DFT results

Calculations on BaPtGe in P213, #198 with r²SCAN yield a D_calc of 8.59 g/cc, an E_hull (compound itself excluded from the hull) of -177 meV/atom, a cohesive energy per atom of 4.88 eV/atom and a total density of states (TDOS) at E_F of 0.20 per eV per atom.
With r²SCAN, we obtain for NbO2 in P21/c, #14 a formation energy per atom of -2.8 eV/atom. When Nb2O4 (I41/a) is measured, the formation enthalpy is -387.8 kcal/mol, or -2.803 eV/atom (298 K).
Calculations on SrBe2N2 in I4/mcm, #140 with HSE06 yield a theoretical band gap of 3.1 eV.
Calculations on Tl2TeS4 in P21/c with DD-r²SCANH with spin-orbit coupling yield a theoretical band gap of 1.5 eV.
Calculations on UNi4Cu in F-43m, #216 with r²SCAN yield a D_calc of 11.45 g/cc, an E_hull (compound itself excluded from the hull) of -13 meV/atom, a cohesive energy per atom of 4.87 eV/atom and a total density of states (TDOS) at E_F of 0.56 per eV per atom.
With r²SCAN+rVV10, we obtain for a (130) slab of Ag2ZnGeTe3S in Cm, #8 (against: water) a semilocal IP of 4.74 eV and a semilocal EA of 4.61 eV.
Calculations on BaZnAl in Cmcm, #63 with optB86b-vdW yield a net magnetic moment μ of 0.0 μB/atom.
Calculations on Nb3GaC2 in P63/mmc, #194 with r²SCAN yield an elongation of the Wulff shape of 1.25, a particle flatness (Wulff model) of 1, an area fraction of the dominant facet family in the Wulff shape of 44 %, a Wulff-averaged surface energy of 2.225 J m-2, a 5 nm particle formation energy of -0.401 eV/atom and a Wulff crystal sphericity of 0.92.
With r²SCAN+rVV10, we obtain for cubic Cs2NaLaBr6 a V/N of 38 Å^3/atom.
Calculations on RuCuZn2 in Fm-3m, #225 (elements: metals) with r²SCAN yield a minimum anti-site pair energy of 0.15 eV.
Calculations on LiCu7Ga8O16 in P1, #1 with r²SCAN yield a net magnetic moment μ of 0.0 μB/atom.
With the study of doping limits (r²SCAN, against HSE06's band edges), we obtain for CdZn4O5 in Cmc21, #36 an E_pin(p-type) − E_VBM of 0.19 eV and an n-type dopability limit below the conduction-band minimum (CBM) of -1.50 eV.
Calculations on a neutral oxygen vacancy in Ba2Sc2O5 in Pbam, #55 (μ_O at the O-rich limit) with r²SCAN yield a formation energy E_f of 6.5 eV.
Calculations on the (101) surface of Ag16Ga8B8OS31 in P1 with r²SCAN yield a surface energy γ of 0.3 J m-2.
Calculations on MgNiSi3 in Cmmm, #65 with r²SCAN yield a net magnetic moment μ of 0.0 μB/atom.
Calculations on changchengite (BiIrS) with HSE06 yield a valence band complexity factor N_v*K* from HSE06 of 5.9, a HSE06 hole effective mass along the lightest direction of 0.39 m₀, a largest principal hole effective mass (HSE06) of 0.39 m₀, a minimum same-k energy spacing between the topmost valence band and the next near the valence band maximum in HSE06 of 0.28 eV, an assured hole complexity factor calculated with the HSE06 hybrid functional of 5.9 and an assured hole DOS mass m_dh calculated with the HSE06 hybrid functional of 1.27 m₀.
With r²SCAN+rVV10, we obtain for the (101) surface of Bi3Te2Se2 in C2/m a surface energy γ of 0.3 J m-2.
With r²SCAN+rVV10, we obtain for the (100) surface of Tm4AsS3 in Pm-3m a surface energy γ of 0.9 J m-2.
Calculations on foordite (SnNb2O6) with HSE06 yield a theoretical lowest direct bandgap of 2.77 eV, a theoretical energy gap including spin-orbit interaction of 2.65 eV, a D_calc of 5.69 g/cc and an E_hull (compound itself excluded from the hull) of -7 meV/atom. In the lab, it shows a band gap of 2.4 eV.
Calculations on Ag4CuF5 in I4/m, #87 with r²SCAN yield a bulk modulus of 82 GPa.
With r²SCAN, we obtain for Re3Ni7 in C2/m, #12 a net magnetic moment μ of 0.0 μB/atom.
Calculations on a (111) slab of MgRh3 in Pm-3m, #221 with the study of adsorption in HSE06 (starting from r²SCAN's structures) yield an E_ad of H using HSE06 of -0.838 eV.
Calculations on MgMnTi2O6 in R3, #146 with a learned potential, on slabs that it relaxed and DFT didn't yield an average surface energy of the equilibrium crystal shape from slabs relaxed with a machine-learned potential rather than DFT of 1.34 J m-2, an area fraction of the dominant facet family in the Wulff shape (MLIP-relaxed slabs, no DFT relaxation) of 37 %, a Wulff shape flatness (MLIP-relaxed slabs, no DFT relaxation) of 1.33, an equilibrium crystal shape (ECS) elongation from MLFF-relaxed slabs without DFT relaxation of 1 and an equilibrium morphology sphericity (slabs optimised by ML potential, not by DFT) of 0.94.
Calculations on a (131) slab of Sc5ZrN6 in C2/m, #12 with r²SCAN yield a r2SCAN molecular adsorption energy of H2 of -0.09 eV.